Task: estimate the SevenNet-l3i5 (machine-learned potential) result for beta-W-type InNb₃.
Answer: average volume per atom 19.0 Å³ per atom
Experimentally, it has a volume of 18.64 Å³/atom (diffraction).

Task: estimate the r2SCAN result for Al₂NiPdTc₂Ti₂ (P4̄m2) (SL with (m, n) = (1, 1)) (remark: doubtful: the average over energy may be far from the value at the Fermi level itself, and can even change the other way).
Answer: density of states within about 0.4 eV of the Fermi energy 0.270 states/eV per atom

Task: estimate the PET-OMat-S (machine-learned potential) result for PbSnZr₆ (P6̄m2) (SL with (m, n) = (1, 1)).
Answer: average volume per atom 22.6 Å³ per atom

Task: estimate the MACE-MPA-0 (machine-learned potential) result for davemaoite (calcium metasilicate) (Pm3̄m).
Answer: average volume per atom 9.4 Å³ per atom
Experiment gives CaSiO3 (P-1) a volume of 13.23 Å³/atom (diffraction).